At the r2SCANh level, Ca2CrVO6 (space group P2_1/c, monoclinic) shows a volume of 10.5 Å³ per atom.
According to r2SCAN, stannite Cu2CdSiTe4 (space group I-42m) has a bulk modulus of 54 GPa.
According to r2SCAN+rVV10, the (010) face of (ClF4)(BF4) (space group Amm2, orthorhombic) has an ionization energy of 9.60 eV.
According to Boltzmann equation in PET-MAD, on a structure that the potential relaxed and DFT didn't, BaSr3Mg4Si4 (space group P4mm, tetragonal) (temperature: 300) has a mean lattice thermal conductivity at 300 K by the Boltzmann equation in a learned potential of 3.90 W/(m K), a lattice thermal conductivity in its best direction at 300 K by the Boltzmann equation in a learned potential of 4.39 W/(m K), a lattice thermal conductivity in its worst direction at 300 K by the Boltzmann equation in a learned potential of 2.94 W/(m K), a ratio of the best direction's lattice thermal conductivity to the worst's at 300 K by the Boltzmann equation in a learned potential of 1.49, a mean lattice thermal conductivity with one isotope of each element at 300 K by the Boltzmann equation in a learned potential of 3.95 W/(m K) and a mean width of the phonons, as a share of their frequency, at 300 K by the Boltzmann equation in a learned potential of 1.52 %.
At the r2SCAN level, Mg2BiI (space group I-42d, tetragonal) shows a magnetic moment of 0.00 μB per atom.
At the HSE06 level, RuSi7 (space group R-3) shows a calculated least direct gap of 0.99 eV.
According to optB86b-vdW, ScHf2B2N2 (space group P6_3/mmc, hexagonal) has a volume of 10.8 Å³ per atom.
Experimentally, BiInO3 (Pna21) has a volume of 13.99 Å³/atom (diffraction). At the r2SCANh level, BiInO3 (space group Pbam, orthorhombic) (spin-paired calculation) shows a volume of 14.2 Å³ per atom.
According to r2SCAN, Ti3N (space group P6322) has a shear modulus of 77 GPa and a Young's modulus of 201 GPa.
At the r2SCAN+rVV10 level, SbBr3 (space group Pnma, orthorhombic) shows a bulk modulus of 10 GPa.
At the r2SCAN level, a CsSrI3(130) slab (space group Cmcm, orthorhombic) shows a surface energy of 0.15 J/m².
According to r2SCAN+rVV10, an As5Te4(01-13) slab (space group P-3m1, trigonal) has a work function of 4.50 eV.
At the HSE06, on the structure from r2SCAN+rVV10, of the electrons alone, at long wavelengths level, SnGeTe2 (space group R3m) shows a birefringence in HSE06 of 0.394 and a refractive index in HSE06 of 5.844.
At the r2SCAN level, a Pb4Sn2NbAsO13(111) slab (space group C2, monoclinic) shows a surface energy of 0.88 J/m².
According to r2SCAN, SrPd2Al2 (space group I4/mmm, tetragonal) has a shear modulus of 21 GPa and a Young's modulus of 59 GPa.
At the r2SCAN+rVV10 level, La2RuN3 (space group C2/c, monoclinic) shows a formation energy of -1.08 eV per atom.
According to r2SCAN, from the optical spectrum, Ba3Sn2SbO9 (space group P-3m1, trigonal) has a plasma energy of the free electrons of 2.90 eV.
According to HSE06, with r2SCAN's spin-orbit correction, BaGa2O4 (space group P6_3, hexagonal) has a calculated band gap in the photodiode of 4.83 eV.
According to r2SCAN, Mg6SnO3 (space group P-3m1) has a calculated band gap of 0.00 eV.
At the r2SCAN level, Sc2GeSe (space group R-3m) shows a formation energy of -1.42 eV per atom.
At the r2SCAN+rVV10 level, BiScTe3 (space group Pnma) shows a density of 6.42 g/cm³, an energy above competing phases of 34 meV/atom and a cohesive energy of 3.68 eV/atom.
When NaIO3 (Pna21) is measured, the volume is 14.94 Å³/atom (diffraction). At the r2SCAN level, NaIO3 (space group R3c, rhombohedral) shows a volume of 15.6 Å³ per atom.
As measured, LaLuO3 (Pnma) has an optical gap of 5.6 eV (perovskite). According to HSE06, LaLuO3 (space group Pnma) has a calculated least direct gap of 6.36 eV, a density of 8.19 g/cm³ and an energy above competing phases of 9 meV/atom.
At the r2SCAN+U level, CrMo8O27 (space group Ama2, orthorhombic) shows a shear modulus of 36 GPa and a Young's modulus of 83 GPa.
According to r2SCAN, the (111) surface of YBiO4 (space group P2/c) has a surface energy of 1.01 J/m².
According to r2SCAN, Zn2SiAs3 (space group Imm2, orthorhombic) has a bulk modulus of 71 GPa.
At the vdW-DF3-opt2 level, Pt4TeSe4 (space group P-3m1, trigonal) shows a density of 11.15 g/cm³, an energy above competing phases of 99 meV/atom and a states at Fermi level of 0.51 per eV per atom.
At the r2SCAN level, a LiAu2Tl(001) slab (space group Pmma, orthorhombic) shows a surface energy of 0.32 J/m².
At the r2SCAN level, Fe3Ni2 (space group I4/mmm, tetragonal) shows a volume of 11.3 Å³ per atom.
According to r2SCAN, Pd3CuZn5 (space group I4mm, tetragonal) has a density of 9.60 g/cm³, an energy above competing phases of 30 meV/atom, a cohesive energy of 3.03 eV/atom and a states at Fermi level of 0.29 per eV per atom.
Experiment gives GaTe (C2/m) a volume of 29.94 Å³/atom (diffraction). According to r2SCAN+rVV10, GaTe (space group I4/mcm, tetragonal) has a volume of 27.7 Å³ per atom.
According to r2SCAN, Hf7ZrO16 (space group P1, triclinic) has a formation energy of -3.77 eV per atom.